| Formula | Symmetry | Case | lab value | Method | Remark | Maximum local spin moment [μB] |
|---|---|---|---|---|---|---|
| rock-salt RbBr | Fm-3m | neutral Rb vacancy, 32-atom cell | - | DFT-PBE | - | 0.116 |
| MoVTa₂O₆ | R3, no. 146 | - | - | vdW-DF | - | 2.061 |
| strontium | Fm3̄m, no. 225 | La_Sr, 6.25% La substitution | - | DFT-PBEsol | - | 0.233 |
| chromium thiophosphate | C2/m, no. 12 | atomically thin sheet, 2-layer stack | - | DFT (LDA) | - | 2.894 |
| CoBi2SnO6 | R3 | - | - | DFT-PBEsol | - | 2.520 |
| β-germanium nitride | - | neutral Va_Ge, 42-atom simulation cell | - | DFT-PBE | doubtful | 0.630 |
| CrSiTe3 | R-3 | - | ordered moment 2.8 μB (rhombohedral van der Waals layered, single crystal, for Cr, 2 K, isothermal magnetization) | DFT-HSE06 | - | 3.396 |
| MgZnO2 | R-3m | neutral Mg vacancy, 28-atom cell | - | DFT-PBE | - | 0.192 |
| L12 Fe₃Ge (111) surface | - | d_slab = 6.2 Å | - | DFT (LDA) | - | 2.421 |
| chromium borate | R3̄c, no. 167 | - | - | DFT-PBE | - | 3.043 |
| GaInSe₂ | - | neutral Va_Ga in a sheet, 48-atom simulation cell | - | DFT-r2SCAN | - | 0.097 |
| ReAg2Cl6 | R-3 | sheet, 2 layers | - | SCAN | - | 2.382 |